DFT results

crystal, symmetry, case, method, average volume per atom [Å3/atom], measured
orthorhombic ordered InSe0.125S0.125Te0.75, Cmm2, at p = 3 GPa, PET-MAD-S 1.6 (machine-learned potential), 28, -
Ga4AlPAs4, R3m, +1% biaxial strain in the (0001) plane, DFT (PBEsol), 23, -
In2Ga2SSe3, P3m1, -, PBE+D3(BJ), 26, -
trigonal Au1 Cu5 I6, P3m1, ε_biax = +1% in the (11-20) plane, DFT (PBEsol), 28, -
cubic Ni1 Si2, Fm-3m, ε_biax = -1.2% in the (001) plane, MACE-MPA-0 (machine-learned potential), 13, unstrained Ni1 Si2 (Fm-3m): volume = 13.17 Å³/atom (diffraction)
orthorhombic O8 Si1 Ti1 Zr2, Cmm2, -, MACE-MPA-0 (machine-learned potential), 11, -
cubic Co1 Ti1, Pm-3m, at p = 4 GPa, DFT (r2SCAN), 13, -
trigonal Mo1 N4 W2 Zr1, P3m1, -, DFT (PBEsol), 10, -
LiLaAg2, P4/mmm, -0.8% uniaxial strain along [110], DFT (PBE), 24, -
Pb3CdSSe3, R3m, +1% biaxial strain in the (0001) plane, DFT (PBEsol), 26, -
hexagonal Pb1 Si1, P6_3mc, at p = 2 GPa, DFT (PBEsol), 28, -
Ru4CSi3, R3, -, DFT (r2SCAN), 13, -